DFT results

| formula | symmetry | case | theory | remark | result | experimental value |
|---|---|---|---|---|---|---|
| WMoSe₄ | - | free-standing 2D crystal | DFT (PBE) | - | ionisation energy 5.22 eV | - |
| WMoO₆ | - | free-standing 2D crystal, under an in-plane biaxial strain of +0.8% | DFT (PBEsol) | doubtful | work function 8.72 eV | - |
| GeAsSe | - | sheet, +1% uniaxial strain in its plane, at right angles to a shortest lattice vector | SevenNet-l3i5 (machine-learned potential) | - | total energy per atom referenced to zero strain 0.256 meV per atom; 2D uniaxial stress σ (positive in tension) 0.188 N/m | - |
| Ga₅As₄Sb | R3m, #160 | - | DFT (PBEsol) | - | atomic volume 23.8 Å3/atom | - |
| Hf₂Ti₂NbN₅ | R3m, #160 | (0001) in-plane biaxial strain of -0.5% | DFT (PBE) | - | atomic volume 10.6 Å3/atom | - |
| cubic GeTe | - | - | r2SCAN meta-GGA | - | bulk modulus B 52 GPa | GeTe (R3m): bulk modulus 49.9 GPa |
| LaBiAl₂O₆ | I4̄2m, #121 | - | SevenNet-0 (machine-learned potential) | - | lowest zone-centre optic mode frequency (negative when imaginary) -138.1 1/cm | - |
| HfO2 | P42/nmc | -2.4% uniaxial strain along [001] | AM05 | - | calculated bandgap energy 4.34 eV | unstrained HfO2 (phase not stated): band gap 5.65 eV (300 K) |
| Ru₂Ir₅Co₅ | P3m1, #156 | - | DFT (PBEsol) | - | formation energy from the elements 0.09 eV per atom | - |
| InGaAsP | Pmm2 | - | HSE06 hybrid DFT | - | calculated bandgap energy 0.88 eV | - |
| WVP₂Cl₂ | P6̄m2, #187 | - | DFT (PBEsol) | - | density of electronic states g(E) within roughly 0.2 eV on either side of the Fermi level 0.730 states/eV per atom | - |
| Ag₃CuAl₈ | C222, #21 | - | MACE-MPA-0 (machine-learned potential) | - | bulk modulus B 86 GPa | - |
| L12 ScAl₃ | Pm3̄m, #221 | - | DFT (PBEsol) | - | atomic volume 16.8 Å3/atom | - |
| MgZn₅O₆ | R3, #146 | (0001) in-plane biaxial strain of +1% | DFT (PBEsol) | - | lattice strain Δd/d0 of the (0001) planes -1.060 % | - |
| ZrSSe | - | free-standing 2D crystal, under an in-plane biaxial strain of +3% | GFN1-xTB (tight binding) | - | conduction-band effective mass 1.27 mₑ | - |
| Bi₂Se₃ | Pnma, #62 | - | PBE+D3(BJ) | - | lattice parameter a 11.66 Å; lattice constant b 4.120 Å; c-axis length 11.43 Å; density 7.924 g/cm^3; nearest-neighbor distance averaged over all atoms 2.813 Å; shortest Se nearest-neighbour distance 2.763 Å | a = 11.83, b = 4.09, c = 11.62 Å (diffraction, on the paper's own axes); Bi2Se3 (paraguanajuatite, R-3m): density 7.68 g/cm³ (single crystal) |
| NiCo₂Al₂ | P3m1, #156 | - | DFT-LDA | - | atomic volume 12.2 Å3/atom | - |
| La4Y2O9 | C2/m | -2.25% biaxial strain in the (100) plane | r2SCAN meta-GGA | - | hole effective mass (harmonic mean over directions) 1.499 mₑ; total energy per atom referenced to zero strain 9.456 meV per atom; half-trace of the in-plane stress tensor (compression negative) -4.536 GPa | - |
| GeSi₃O₈ | P4̄m2, #115 | - | rigid-ion Morse (force field) | - | atomic volume 17.9 Å3/atom | - |
| As₄P₃Br₃ | - | free-standing 2D crystal, uniaxial ε = +1.2% along the shortest lattice translation | DFT (PBE) | doubtful | ionisation energy 5.40 eV | - |
| NbRu2IrO8 | Imm2 | at 10 GPa | PBEsol+U | - | density of electronic states g(E) within roughly 0.4 eV on either side of the Fermi level 0.471 states/eV per atom | - |
| 4H diamond (C) | P6₃/mmc, #194 | +0.8% axial strain in the [0001] direction | DFT (PBEsol) | - | atomic volume 5.7 Å3/atom | unstrained C (Fd-3m): volume 5.67 Å³/atom (313 K, diffraction) |
| GeSi₃C₆ | R3m, #160 | - | DFT (PBE) | doubtful: it includes the strain energy of another functional's geometry | formation energy from the elements 0.69 eV per atom | - |
| HfZrS4 | I-4m2 | - | DFT (PBE) | - | bulk modulus B 54 GPa | - |
| LuYCu6 | R-3m | - | MACE-MPA-0 (machine-learned potential) | - | formation energy from the elements -0.17 eV per atom | - |
| Pb₆Ge₅Sn | P3m1, #156 | - | MACE-MPA-0 (machine-learned potential) | doubtful: it relaxed to a cell whose proportions differ from the given one's by over 8% | atomic volume 30.0 Å3/atom | - |
| PbGe₉ | Imm2, #44 | -1.5% axial strain in the [100] direction | PBEsol+SOC | - | density of electronic states g(E) within roughly 0.2 eV on either side of the Fermi level 0.085 states/eV per atom | - |
| Ge3Si | P63mc | -2.4% biaxial strain in the (0001) plane, other dimensions held | GFN1-xTB (tight binding) | doubtful: the gap is so narrow that the bands may be crossed or inverted | calculated bandgap energy 0.13 eV | - |
| Ti₂VTa₂C₅ | R3̄m, #166 | (0001) in-plane biaxial strain of +1.5% | r2SCAN meta-GGA | - | lattice strain Δd/d0 of the (0001) planes -0.871 % | - |
| TaMnPb₂Si₂ | C2/m, #12 | - | WC | - | magnetic moment per atom 0.56 μ_B/atom | - |
| K₂TaNbO₆ | R3m, #160 | pressure: 6 GPa | DFT (PBEsol) | - | atomic volume 12.3 Å3/atom | - |
| rock-salt LaS | Fm3̄m, #225 | - | r2SCAN meta-GGA | - | density of electronic states g(E) within roughly 0.2 eV on either side of the Fermi level 0.553 states/eV per atom; Fermi-surface average of vF 7.231 10⁵ m/s; Hill shear modulus 42.53 GPa; Hill-averaged Young's modulus 109.1 GPa; elastic stiffness c11 201.8 GPa; elastic stiffness c12 24.48 GPa | - |